We ran r2SCAN on a neutral Sn interstitial in Ba2Mg4Sn3Ge [P-4m2] (30-atom cell) and found that its density of electronic states g(E) within roughly 0.4 eV on either side of the Fermi level is 0.224 states/eV per atom.
We ran r2SCAN on a neutral Pt monovacancy (next to 5 Al, 3 Cu and 3 Pt) in trigonal Pt4Cu3Al3 [P3m1] (simulation box of 30 atoms) and found that its density of electronic states g(E) within roughly 0.4 eV on either side of the Fermi level is 0.353 states/eV per atom.
We ran HSE06+D3(BJ) on monoclinic Ta7Se12 [C2/m] and found that its density of electronic states g(E) within roughly 0.4 eV on either side of the Fermi level is 0.347 states/eV per atom.
We ran vdW-DF-C09 on hexagonal NbAu2 [P6/mmm] and found that its density of electronic states g(E) within roughly 0.4 eV on either side of the Fermi level is 0.382 states/eV per atom.
We ran HSE06 on a neutral Pt-on-Sn antisite defect in orthorhombic Pt2GeSn [Pmmn] (simulation box of 32 atoms) and found that its density of electronic states g(E) within roughly 0.4 eV on either side of the Fermi level is 0.334 states/eV per atom.
We ran OFR2 on Ga on the Al site in tetragonal LaZnAl [P4/nmm] (substituted fraction x = 1/8) and found that its density of electronic states g(E) within roughly 0.4 eV on either side of the Fermi level is 0.759 states/eV per atom.
When Ga on the Ti site in hexagonal Ti3Se4 [P63/m] (5.56% Ga-doped) is calculated with PBEsol, the density of electronic states g(E) within roughly 0.4 eV on either side of the Fermi level is 0.605 states/eV per atom.
When neutral interstitial Cu in monoclinic HfTiSe3Te [P21/m] (simulation box of 24 atoms) is calculated with HSE06+D3(BJ), the density of electronic states g(E) within roughly 0.4 eV on either side of the Fermi level is 0.315 states/eV per atom.
We ran rMS-RPBEl on Si on the Al site in cubic Fe5Al3 [Im-3m] (substituted fraction x = 1/12) and found that its density of electronic states g(E) within roughly 0.4 eV on either side of the Fermi level is 0.914 states/eV per atom, its spin polarisation in the vicinity of the Fermi level is -13.34 %, its total magnetization of the cell is 10.68 Bohr magnetons and its highest spin moment of any atom is 2.237 Bohr magnetons.
We ran PBEsol on rhombohedral HfCoPtIn [R3m] and found that its density of electronic states g(E) within roughly 0.4 eV on either side of the Fermi level is 0.529 states/eV per atom and its highest spin moment of any atom is 1.211 Bohr magnetons.
We ran HSE06 on monoclinic Co3Ni5Ge8 [Pm] and found that its density of electronic states g(E) within roughly 0.4 eV on either side of the Fermi level is 0.229 states/eV per atom.
We ran PBEsol on tetragonal FeIr3Rh12 [P4/mmm] and found that its density of electronic states g(E) within roughly 0.4 eV on either side of the Fermi level is 1.219 states/eV per atom, its spin polarisation in the vicinity of the Fermi level is 3.73 %, its G_VRH is 176.5 GPa, its E_VRH is 442.8 GPa, its elastic modulus C11 is 478.6 GPa and its elastic modulus C12 is 218.4 GPa.
When a neutral Y-on-Bi antisite in Y4BiAs2Se [P2/m] (32-atom cell) is calculated with r2SCAN, the density of electronic states g(E) within roughly 0.4 eV on either side of the Fermi level is 0.486 states/eV per atom.
We ran vdW-DF-cx on tetragonal Nb3Te2 [I4/mmm] and found that its density of electronic states g(E) within roughly 0.4 eV on either side of the Fermi level is 0.559 states/eV per atom.
When Pb on the Al site in monoclinic Ni4Al [C2/m] (substituted fraction x = 1/6) is calculated with HSE06, the density of electronic states g(E) within roughly 0.4 eV on either side of the Fermi level is 0.692 states/eV per atom.
We ran LDA on Pt on the Au site in tetragonal Zr2AuAg [I4/mmm] (substituted fraction x = 1/8) and found that its density of electronic states g(E) within roughly 0.4 eV on either side of the Fermi level is 0.973 states/eV per atom.
We ran r2SCAN on a neutral Hf-on-In antisite in Hf2Zn3In [Fmmm] (36-atom cell) and found that its density of electronic states g(E) within roughly 0.4 eV on either side of the Fermi level is 0.475 states/eV per atom.
As measured, Mn5O8 (C2/m) has an ordered moment of 2.4 μB (for Mn, 9 K, neutron powder diffraction). We ran PBEsol on Mn5O8 [R-3m] and found that its density of electronic states g(E) within roughly 0.4 eV on either side of the Fermi level is 0.437 states/eV per atom, its spin polarisation in the vicinity of the Fermi level is -54.04 % and its highest spin moment of any atom is 3.439 Bohr magnetons.
We ran r²SCAN+rVV10 on tetragonal Pt9Zn2Sn [P4/mmm] and found that its density of electronic states g(E) within roughly 0.4 eV on either side of the Fermi level is 0.659 states/eV per atom.
When Ga on the Hg site in orthorhombic Cu2HgSiSe2Te2 [Fmm2] (substituted fraction x = 1/4) is calculated with PBEsol, the density of electronic states g(E) within roughly 0.4 eV on either side of the Fermi level is 0.107 states/eV per atom.
We ran PBEsol on tetragonal Mn2Co4ZnIn [P4/mmm] and found that its density of electronic states g(E) within roughly 0.4 eV on either side of the Fermi level is 1.129 states/eV per atom, its spin polarisation in the vicinity of the Fermi level is 29.03 %, its highest spin moment of any atom is 2.869 Bohr magnetons, its magnetocrystalline anisotropy K per atom (K > 0 for an easy axis) is 0.007 meV atom⁻¹, its Ku is 0.099 MJ/m³ and its element-resolved orbital moment for the most magnetic element is 0.018 Bohr magnetons.
When a neutral W-on-Ti antisite defect in trigonal W2TiMoS8 [P3m1] (simulation box of 48 atoms) is calculated with rVV10, the density of electronic states g(E) within roughly 0.4 eV on either side of the Fermi level is 0.185 states/eV per atom.
We ran HSE06 on a neutral Ir interstitial in Sr3IrN3 [P63/m] (28-atom cell) and found that its density of electronic states g(E) within roughly 0.4 eV on either side of the Fermi level is 0.337 states/eV per atom.
We ran r2SCAN on monoclinic Li4Ba2Cd4Si3Ge [Cm] and found that its density of electronic states g(E) within roughly 0.4 eV on either side of the Fermi level is 0.221 states/eV per atom.